Calculated properties

Formula, Space group, Functional, Volume [Å³ per atom], lab value
CdI2-type NiTe2, -, rev-vdW-DF2, 23, volume = 22.94 Å³/atom (diffraction)
Na4BaBi2, "R-3m, #166", r2SCAN+rVV10, 33, -
Sc3Cu4Ge4, Immm, r2SCAN meta-GGA, 16, -
KAuI4, "P21/c, #14", r2SCAN+rVV10, 39, volume = 38.89 Å³/atom (diffraction)
Sr2Pd6As, "Fm-3m, #225", r2SCAN meta-GGA, 19, -
Pt5In, "Cmmm, #65", r2SCAN meta-GGA, 16, -
Y11Ni4In9, "Cmmm, #65", r2SCAN meta-GGA, 24, -
HgZn15O16, Cm, B3LYP, 13, -
Li3SbS4, "Pmn21, #31", HSE06 hybrid DFT, 22, -
Zr2TiSnO8, "P2, #3", r2SCAN meta-GGA, 12, -
Hg7Cd24PdTe32, "Cmm2, #35", r2SCAN+rVV10, 34, -
α-PbO2-type SnO2, "Pbcn, #60", r2SCAN+rVV10, 12, SnO2 (P42/mnm): volume = 11.92 Å³/atom (diffraction)
C-type Y2O3, -, r2SCAN+U+rVV10, 15, "volume = 15.07 Å³/atom (298 K, diffraction)"
Y6Al3O2, I4/mmm, r2SCAN+rVV10, 23, -
ZnSbO2Cl, "P21/m, #11", r2SCAN+rVV10, 16, -
Sr2NiScPO3, "P4/nmm, #129", r2SCAN meta-GGA, 15, -